| Compound | Space group | System | Method | Remark | Result | lab value |
|---|---|---|---|---|---|---|
| SnS | Amm2 | P_{S} (4-fold site), 1/12 substitution | DFT-LDA | - | near-Fermi-level density of states (DOS, window half-width ≈ 0.4 eV) 0.258 states/eV per atom | - |
| Cu2CdSiS4 | Pmn21 | Pt substituting for Si, 1 in 4 | MACE-MPA-0+D3(BJ) (machine-learned potential) | - | energy of substitution 2.8 eV | - |
| (110)-oriented NaSrAs surface | F-43m | d_slab = 10.1 Å | revTPSS | - | VBM depth below vacuum 3.5 eV | - |
| La3Rh2In3 | P31m | - | DFT (PBEsol) | - | near-Fermi-level density of states (DOS, window half-width ≈ 0.4 eV) 0.747 states/eV per atom | - |
| Nb2CN | P6_3/mmc | B_{C}, 1/8 substitution | PET-OMAD-S (machine-learned potential) | - | energy of substitution 0.2 eV | - |
| (110)-oriented MoRh2Zn surface | P4/mmm | d_slab = 7.9 Å | HSE06 hybrid DFT | doubtful: it includes the strain energy of another functional's geometry | E_surf 2.3 J/m² | - |
| ZnCN2 | I-42d | (110) surface, 15.5 Å film | r2SCAN+D3(BJ) | - | E_surf 0.5 J/m² | - |
| Hf3CoGe2 | Pnma | - | HSE06 hybrid DFT | doubtful: it includes the strain energy of another functional's geometry | formation energy per atom -0.6 eV per atom | - |
| NaLiPo | P4/nmm | Cd_{Li}, 1/8 substitution | r2SCAN+SOC | - | energy of substitution 2.1 eV | - |
| Hf3Te | P1 | P_{Te}, 1/8 substitution | GAM | - | near-Fermi-level density of states (DOS, window half-width ≈ 0.4 eV) 0.659 states/eV per atom | - |
| K2NiF4-type Sr2CrO4 | - | - | DFT-LDA | - | mean atomic volume 12 Å³ per atom | Sr2CrO4 (Pna21): volume = 14.80 Å³/atom (diffraction) |
| Cs2SrSnGeSe4 | Cm | - | r2SCAN meta-GGA | - | average distance from Sn to its 3 nearest neighbors 2.752 Å; average distance from Ge to its 3 nearest neighbors 2.595 Å | - |
| (010)-oriented Cd2HgTe3 surface | Cmc2_1 | d_slab = 11.9 Å | rev-vdW-DF2 | - | VBM depth below vacuum 5.2 eV | - |
| CaV2O5 | Pmmn | Al_{V}, 1/8 substitution | r2SCAN+rVV10 | doubtful: it includes the strain energy of another functional's geometry | energy of substitution -0.5 eV | - |
| (110)-oriented Cs2HgF6 surface | Fm-3m | d_slab = 12.8 Å | HSE06 hybrid DFT | doubtful: it includes the strain energy of another functional's geometry | E_surf -0.1 J/m² | - |
| ScZr4In5 | P4/mmm | C_{i}^{×}, 40-atom supercell, elemental reference states | r2SCAN meta-GGA | doubtful | E_f 0.1 eV | - |
| K2VBr6 | - | (111) slab, thickness: approx. 12 Å, indexing: ordered cell, substitution: Ag for outermost K | HSE12s | - | magnetization M 0.1 μB/atom | - |
| La2Co2GeSi | P4mm | - | HSE06 hybrid DFT | - | near-Fermi-level density of states (DOS, window half-width ≈ 0.4 eV) 0.520 states/eV per atom; spin polarization around the Fermi energy -10.28 %; max. atomic spin moment m_s 0.922 Bohr magnetons | - |
| Ca3ZnAl3Ge2 | P-62m | (10-10) surface, 12.1 Å film | BEEF-vdW | - | near-Fermi-level density of states (DOS, window half-width ≈ 0.2 eV) 0.290 states/eV per atom | - |
| InGa5Sb6 | P1 | neutral Ga-on-Sb antisite (site 3 of 6), 24-atom cell, from the pure elements | vdW-DF-cx | doubtful: it includes the strain energy of another functional's geometry | E_f 0.7 eV | - |
| BaBi2O6 | P-31m | - | SevenNet-0+D3(BJ) (machine-learned potential) | - | mean atomic volume 18 Å³ per atom | - |
| (010)-oriented Mg4La2PtAg surface | Amm2 | d_slab = 6.6 Å | DFT (PBEsol) | - | WF 3.3 eV | - |
| CoNi2Al2 | R-3m | - | EAM (force field) | - | K_0 156 GPa | - |
| Ag7Al | Fm-3m | Ge_{Al}, 1/4 substitution | BEEF-vdW | - | near-Fermi-level density of states (DOS, window half-width ≈ 0.4 eV) 0.247 states/eV per atom | - |
| Ta5WAl2C4 | P-3m1 | C_{Al}^{×}, 48-site supercell | r2SCAN meta-GGA | - | near-Fermi-level density of states (DOS, window half-width ≈ 0.4 eV) 0.285 states/eV per atom | - |
| (10-10)-oriented La2RhAs2 surface | P6_3/mmc | d_slab = 11.0 Å | rev-vdW-DF2 | doubtful: it includes the strain energy of another functional's geometry | E_surf 1.4 J/m² | - |
| Hf2ZrC2 | R-3m | Sc_{Zr}, 1/7 substitution | rev-vdW-DF2 | - | near-Fermi-level density of states (DOS, window half-width ≈ 0.4 eV) 0.478 states/eV per atom | - |
| (10-10)-oriented RuCoNi2 surface | R-3m | d_slab = 5.1 Å | r2SCAN meta-GGA | - | near-Fermi-level density of states (DOS, window half-width ≈ 0.2 eV) 1.257 states/eV per atom; spin polarization around the Fermi energy -36.43 %; max. atomic spin moment m_s 2.086 Bohr magnetons | - |
| Pd2Au6Al | - | (100) slab, thickness: approx. 14 Å, indexing: ordered cell, substitution: Ag for outermost Au | HISS+SOC | - | computed band gap E_g 0.0 eV | - |
| MgGa2 | I4/mmm | (110) surface, 4.3 Å film | HSE06 hybrid DFT | doubtful: it includes the strain energy of another functional's geometry | E_surf 0.6 J/m² | - |
| PrAuAl | Pnma | (010) surface, 4.5 Å film | DFT (PBEsol) | - | magnetization M 0.9 μB/atom | - |
| (010)-oriented Au5Cu surface | Amm2 | d_slab = 7.1 Å | r2SCAN meta-GGA | - | near-Fermi-level density of states (DOS, window half-width ≈ 0.2 eV) 0.291 states/eV per atom | - |